Simulation summary

terbium(III) oxide (P-3m1) was studied in r2SCAN, where its compression modulus equals 155 GPa. Experiment gives Tb2O3 (C-type cubic bixbyite, Ia-3) a bulk modulus of 148 GPa (powder, 300 K, high-pressure XRD). LuIrGe (Pnma) was studied in r2SCAN, where its compression modulus equals 157 GPa.